DFT results

Within r2SCAN, InBN₂ (space group P-4m2) is found to have a volume of 10.0 Å³ per atom.
wurtzite gallium phosphide ((10-10) plane strained biaxially by +0.75%) was studied in PBEsol, where its volume equals 20.3 Å³ per atom. As measured, unstrained GaP (F-43m) has a volume of 20.24 Å³/atom (diffraction).
Within r2SCAN, KBrCl2 (space group R-3m) (on the lattice of RbBrCl2) (remark: without LO-TO splitting) is found to have a highest zone-center phonon of 268 cm⁻¹.
Within PBEsol, Sr₂Al₂Si₂PN₅ (space group P1) is found to have a volume of 13.7 Å³ per atom.
Hf₂RhGa (space group P4/mmm) was studied in LDA, where its density of states within about 0.2 eV of the Fermi level equals 0.840 states/eV per atom and its mean Fermi velocity equals 4.037 10⁵ m/s.
Ti₂ZrVGe₂ (space group P-4m2) ((001) plane strained biaxially by -0.5%) was studied in SG4, where its density of states within about 0.2 eV of the Fermi level equals 0.852 states/eV per atom, its energy relative to the unstrained cell equals 0.721 meV/atom and its mean in-plane stress, positive in tension equals -1.312 GPa.
InGa2P3 (space group Cmc21) was studied in r2SCAN, where its lattice constant a equals 3.939 Å, its lattice constant b equals 20.56 Å, its lattice constant c equals 6.508 Å, its density equals 4.375 g/cm³, its mean distance to the nearest neighbour equals 2.389 Å and its mean distance from P to its 4 nearest neighbours equals 2.428 Å.
Within LAK, Nb3CrC4 (space group Pm-3m) (+2% biaxial strain in the (001) plane) is found to have a density of states within about 0.2 eV of the Fermi level of 0.294 states/eV per atom, a spin polarisation near the Fermi level of -1.89 % and a largest spin moment on one atom of 2.588 μB.
Within PBEsol, Pb5Se3Te2 (space group Immm) (at 2 GPa) is found to have a volume of 29.3 Å³ per atom.
Within MACE-MPA-0 (machine-learned potential), CoNiPd (space group Imm2) is found to have a formation energy of 0.05 eV per atom.
Within HSE06, LaYCuZn (space group P4mm) (on the lattice of LaYAuZn) is found to have a calculated band gap of 0.00 eV.
GeSi₂ (space group P-3m1) (P = 1 GPa) was studied in optB88-vdW, where its volume equals 21.3 Å³ per atom.
Within PBEsol, ZrTaC (space group C2/m) is found to have a lowest optical phonon at the zone centre (negative if imaginary) of 130.5 cm⁻¹.
Within r²SCAN+SOC, NbWIrCu (space group Pmm2) is found to have a density of states within about 0.2 eV of the Fermi level of 0.587 states/eV per atom and a mean Fermi velocity of 4.330 10⁵ m/s.
BaTa2As2O11 (space group R-3m) (+2.4% biaxial strain in the (11-20) plane) was studied in G0W0+BSE, where its binding energy of the lowest direct exciton equals 0.645 eV, its energy of the lowest bright exciton equals 4.541 eV and its refractive index at 589 nm with excitons equals 1.925.
Within PBEsol, Sn7S3Se4 (space group R3m) is found to have an elastic constant C44 of 51.15 GPa, a Poisson's ratio (Hill average) of 0.273, a longitudinal speed of sound in a polycrystal of 4.110 km/s, a transverse speed of sound in a polycrystal of 2.297 km/s and an elastic Debye temperature of 259.9 K.